With r²SCAN, we obtain for IrPtGeSi [Pm, No. 6] (-1.5% (010) biaxial strain) a unit-cell edge length a of 5.452 Å, a lattice parameter b of 3.657 Å, a c of 6.042 Å, a crystal density of 13.45 g/cm^3, a ⟨dNN⟩ of 2.431 Å and a min. Pt–1NN distance of 2.419 Å.

Calculations on RhCo6 [C2/m] (+1.5% biaxial strain in the (001) plane) with r²SCAN yield a volume of 11.7 Å³/atom.

With TM, we obtain for PtTiSe3Te [Cm, No. 8] (pressurized to 1.5 GPa) a N(E) within ~0.2 eV of EF of 0.230 states/eV per atom.

With PET-OMAD-S (machine-learned potential), we obtain for BiTeS [C2/m] (+1% biaxial strain in the (001) plane) a strain-induced change in total energy of 0.336 meV/atom and an average in-plane stress (tensile positive) of 0.313 GPa.

With rSCAN, we obtain for Pd3Te8 (palladium telluride) [R-3, No. 148] a calculated band-gap energy of 0.00 eV.

With PBEsol, we obtain for the Ta-Mo-Co-Al compound TaMoCo4Al2 [P4/mmm, No. 123] (biaxially strained by +1.5% in the (001) plane, cell otherwise fixed) a calculated band-gap energy of 0.00 eV.

Calculations on VMoP2 (vanadium molybdenum phosphide) [P3m1, No. 156] with PBEsol yield a calculated band-gap energy of 0.00 eV.

Calculations on FeCuBr2I2 [P1, No. 1] (+2% (001) biaxial strain) with PBEsol+U yield a net magnetic moment μ of 0.00 Bohr magnetons per atom.

Calculations on face-centered cubic Ar with PET-MAD-S 1.6+D3(BJ) (machine-learned potential) yield an elastic constant C11 of 3.33 GPa, an elastic constant C12 of 3.17 GPa and an elastic constant C44 of 1.66 GPa. Experiment gives it a C11 of 2.33 GPa (single crystal, 82 K, Brillouin scattering), a C12 of 1.56 GPa (solid, single crystal, 82.3 K, Brillouin scattering) and a C44 of 1.17 GPa (single crystal, 82 K, Brillouin scattering).

Calculations on In5GaSe6 (indium gallium selenide) [Cm, No. 8] (biaxially strained by +2% in the (001) plane, cell otherwise fixed) with r2SCAN+D3(BJ) yield a calculated minimum vertical band gap of 0.534 eV.

With HSE06, we obtain for Ni2In-type SrF2 (pressurized to 12 GPa) a unit-cell edge length a of 4.040 Å, a c of 5.316 Å, a crystal density of 5.553 g/cm^3, a ⟨dNN⟩ of 2.441 Å, a min. Sr–1NN distance of 2.332 Å and a longest Sr–X distance (X = first-shell neighbor) of 2.332 Å. As measured, SrF2 (fluorite, Fm-3m) at ambient pressure has a density of 4.24 g/cm³.

With MACE-MPA-0 (machine-learned potential), we obtain for Fe3Zn [Immm] a heat of formation of 0.04 eV atom⁻¹.

Calculations on the Mg-Sc-Sn compound MgScSn6 [P4/mmm, No. 123] with PET-OMat-S (machine-learned potential) yield a heat of formation of -0.17 eV atom⁻¹.

With PBEsol+DMFT, we obtain for B11 AuTi [P4/nmm, No. 129] (+1.6% [001] uniaxial strain, lateral dimensions fixed) a calculated band-gap energy of 0.00 eV.

With r²SCAN, we obtain for Pb2ZrSnO6 (lead zirconium tin oxide) [P4/mmm, No. 123] a strong optical absorption onset E_onset at 10 μm⁻¹ of 3.936 eV, a 589 nm reflectivity of 18.78 %, an optical constant n at 589 nm of 2.530, a k (589 nm) of 0.000, an optical constant n at 193 nm of 2.347 and a k (193 nm) of 1.985.

Calculations on the Fe-Pd-Au compound FePd3Au [Cmcm, No. 63] with EAM (force field) yield a modulus of rigidity (Hill average) of 49.37 GPa, a polycrystalline Young's modulus (Hill) of 136.2 GPa, a Poisson's ratio (Hill) of 0.379, an aggregate compressional wave velocity VP of 4.404 km s⁻¹, a speed of sound (shear waves, polycrystal) of 1.944 km s⁻¹ and a Debye temperature derived from elastic moduli of 267.7 K.

With SCAN, we obtain for Co2NiAl [Fm-3m] (-0.8% uniaxial strain along [111]) (remark: doubtful) a volume of 10.9 Å³/atom.

With r²SCAN, we obtain for the Pt-Ni-Cu compound Pt4NiCu5 [P4/mmm, No. 123] (+1% (001) biaxial strain) a net magnetic moment μ of 0.07 Bohr magnetons per atom.

Calculations on HgCr2O4 (mercury chromium oxide) [I4_1/amd, No. 141] (-2% (100) biaxial strain) with PBEsol yield a net magnetic moment μ of 0.00 Bohr magnetons per atom.

With HISS, we obtain for the Ti-Nb-Mo-Ni compound Ti2Nb2MoNi [P4mm, No. 99] (+3% (110) biaxial strain) a calculated band-gap energy of 0.00 eV.

Calculations on PbPtO3 [Cmcm] with HSE06 yield a calculated minimum vertical band gap of 1.831 eV.

With PBEsol, we obtain for CdHfF6 [P3] a crystal density of 5.060 g/cm^3, a ⟨dNN⟩ of 2.019 Å, a unit-cell edge length a of 5.659 Å and a c of 14.38 Å.

Calculations on Zr2WRu3Si3 [Amm2] (+1.5% biaxial strain in the (001) plane) with r²SCAN yield a longest Si–X distance (X = first-shell neighbor) of 2.797 Å and an out-of-plane strain normal to (001) of -1.370 %.

With SCAN+rVV10, we obtain for C6F6 [P2_1/c, No. 14] (remark: doubtful: it includes the strain energy of another functional's geometry) a heat of formation of -0.95 eV atom⁻¹.

Calculations on Na2PtS2 (sodium platinum sulfide) [Immm, No. 71] (uniaxial strain ε = +0.8% along [010]) with optPBE-vdW yield a volume of 20.4 Å³/atom.

Calculations on Zn6Te5S [I222, No. 23] with r²SCAN yield a crystal density of 5.996 g/cm^3, a ⟨dNN⟩ of 2.572 Å, a unit-cell edge length a of 4.263 Å, a lattice parameter b of 7.243 Å, a c of 19.06 Å and a mean distance between the sulfur site and the 4 closest atoms of 2.439 Å.

Calculations on Sc2PdSb3 (scandium palladium antimonide) [P-4m2, No. 115] with r2SCAN-L yield a heat of formation of -0.63 eV atom⁻¹.

Calculations on ScCr2AlO6 (scandium chromium aluminum oxide) [R3, No. 146] (uniaxial strain ε = -0.8% along [0001]) with r²SCAN yield a net magnetic moment μ of 0.60 Bohr magnetons per atom.

With PBEsol, we obtain for Ga2HgTe2Se2 [P1, No. 1] a volume of 28.4 Å³/atom.

Calculations on the Fe-Pd-Ru compound Fe2Pd8Ru [C2/m, No. 12] with r²SCAN yield a N(E) within ~0.4 eV of EF of 0.703 states/eV per atom, a spin polarization near the Fermi level of -42.28 % and a largest local spin magnetic moment μ_spin of 3.464 Bohr magnetons.

Calculations on cubic Hf3N4 (uniaxial strain ε = -2.4% along [111]) with GLLB-SC yield a calculated band-gap energy of 2.27 eV. Experiment gives unstrained Hf3N4 (cubic Th3P4 type, I-43d) a band gap of 1.8 eV (nearly direct; spectroscopy combined with theory, soft X-ray spectroscopy).

Calculations on Ag2SiO3 [P2_12_12_1, No. 19] (+0.75% (001) biaxial strain) with SevenNet-l3i5 (machine-learned potential) yield a volume of 14.1 Å³/atom. As measured, unstrained Ag2SiO3 (P212121) has a volume of 13.35 Å³/atom (diffraction).